DFT results

In14Ga13As2P27 (R3) by r2SCANh → calculated energy gap including spin-orbit interaction 1.20 eV, ρ 4.50 g/cm3, E_compound − E_competing phases 69 meV per atom
hafnium titanium carbide (Hf2TiC2) (C2/m), (0 1 0)-oriented surface by r2SCAN meta-GGA → molecular H2O adsorption energy (DFT, r2SCAN) -0.76 eV
GaO(OH) (P63mc) by HSE06 hybrid DFT → calculated band gap 5.41 eV [expt.: GaO(OH) (Pnma): band gap 4.9 eV (nanostructure, UV-vis absorption)]
iridium aluminum silicide (Ir13Al12Si16) (Pm-3m) by r2SCAN meta-GGA → formation energy -0.65 eV per atom
strontium platinum titanium oxide (Sr6PtTi5O18) (P-3) by r2SCAN meta-GGA → volume per atom 12.0 Å^3/atom
zinc tungsten nitride (ZnWN2) (P6_3/mmc) by HSE06 hybrid DFT → calculated minimum vertical gap between the valence and conduction bands 2.39 eV, calculated energy gap including spin-orbit interaction 0.91 eV, ρ 11.79 g/cm3, E_compound − E_competing phases 13 meV per atom
LiSc3Sb2Te2 (R-3m) by r2SCAN meta-GGA → bulk modulus 49 GPa
iridium silicide (Ir9Si5) (P-3m1) by r2SCAN meta-GGA → volume per atom 14.5 Å^3/atom
DyMoO4Br (P-1) by r2SCAN+rVV10 → bulk modulus 60 GPa
Li2BaMg2GeTe2 (R-3m) by r2SCAN+rVV10 → volume per atom 27.0 Å^3/atom
ordered Sr2Zr1.5Ti1.5O8 (C2) by HSE06 hybrid DFT → calculated minimum vertical gap between the valence and conduction bands 4.15 eV, calculated energy gap including spin-orbit interaction 3.71 eV
La-Zr compound LaZr35 (P6/mmm) by r2SCAN meta-GGA → net magnetization 0.00 μB per atom